| compound | symmetry | case | experiment | functional | maximum spin magnetic moment on a single atom [μB] |
|---|---|---|---|---|---|
| monoclinic LiLa2RuO6 | C2/m | -1.2% biaxial strain in the (001) plane | unstrained LiLa2RuO6 (P21/c): ordered moment 2.2 μB (for Ru, give or take 0.2, by neutron diffraction) | HLE16 | 2.055 |
| trigonal BaFeSbO6 | P312 | spins alternating (10-10) planes | - | DFT-HSE06 | 2.861 |